{"compound": "sodium cyanate (NaOCN)", "space_group": "Pnma", "method": "PBE", "shear modulus [GPa]": 10.8, "Young's modulus [GPa]": 28}
{"compound": "Rb3Au3As2", "space_group": "R-3m", "method": "r2SCAN+rVV10", "net magnetic moment [μB/atom]": 0.00}
{"compound": "MnPdF4", "space_group": "Pmn21", "system": "element: Pd", "method": "r2SCAN+U+V", "mean U by linear response in r2SCAN [eV]": 4.57, "mean V to the ligands by linear response in r2SCAN [eV]": 1.09}
{"compound": "CoMnFeO3F", "space_group": "Pnma", "method": "r2SCAN+U", "volume [Å³/atom]": 11.5}
{"compound": "Gd3H2O2Cl2", "space_group": "P-3m1", "method": "PBE", "formation energy [eV/atom]": -2.23}
{"compound": "CaB4O7", "space_group": "Pmn21", "method": "G0W0 from r2SCAN, before the exciton", "calculated band gap by G0W0, before the exciton [eV]": 10.65}
{"compound": "BiCuSn3Se5", "space_group": "P3m1", "method": "r2SCAN", "volume [Å³/atom]": 26.3}
{"compound": "NiPd2F9", "space_group": "P321", "method": "r2SCAN+U", "formation energy [eV/atom]": -1.62}
{"compound": "Tl2BaF8", "space_group": "C2/m", "method": "G0W0 with spin-orbit coupling", "calculated band gap [eV]": 4.96}
{"compound": "Ca2Fe2VO8", "space_group": "P1", "method": "r2SCAN", "net magnetic moment [μB/atom]": 0.00}
{"compound": "lithium calcium orthophosphate (LiCaPO4)", "space_group": "P31c", "method": "r2SCAN", "volume [Å³/atom]": 11.6, "lab value": "volume 11.63 Å³/atom (diffraction)"}
{"compound": "BaSnAs", "space_group": "P4/nmm", "method": "r2SCAN", "formation energy [eV/atom]": -0.89}
{"compound": "V2Mo3C5", "space_group": "P63/mmc", "method": "PBE", "bulk modulus [GPa]": 331}
{"compound": "MgAg5", "space_group": "P-62m", "method": "r2SCAN", "formation energy [eV/atom]": -0.08}
{"compound": "CrPCl8", "space_group": "C2/c", "method": "r2SCAN+rVV10", "formation energy [eV/atom]": -1.11}
{"compound": "OsOBr", "space_group": "P2/c", "system": "no spin", "method": "r2SCAN+rVV10", "volume [Å³/atom]": 17.8}
{"compound": "KFeO3", "space_group": "Fd-3m", "method": "PBE", "net magnetic moment [μB/atom]": 0.60}
{"compound": "divanadium hydride (V2H)", "space_group": "P42/m", "method": "r2SCAN", "largest atomic moment [μB]": 0.23, "magnetisation [T]": 0.00, "size of the spin polarisation at Fermi level [%]": 0.0, "lead of parallel spins over the best other order [meV per magnetic atom]": 0.0}
{"compound": "CsUOCl4", "space_group": "P4/mcc", "method": "r2SCAN", "volume [Å³/atom]": 32.5}
{"compound": "Pr2Co2SiC", "space_group": "Immm", "method": "r2SCAN", "formation energy [eV/atom]": -0.41}
{"compound": "NaNi3O4", "space_group": "Immm", "method": "r2SCAN+U", "density [g/cm³]": 5.85, "energy above competing phases [meV/atom]": 23, "states at Fermi level [per eV per atom]": 0.04}
{"compound": "Ca2GeO4", "space_group": "Pnma", "method": "r2SCAN", "net magnetic moment [μB/atom]": 0.00}
{"compound": "NbMnP", "space_group": "P-62m", "method": "r2SCAN", "energy above competing phases [meV/atom]": 24, "states at Fermi level [per eV per atom]": 0.44}
{"compound": "NiFeS15", "space_group": "P1", "method": "PBE", "calculated band gap [eV]": 0.25}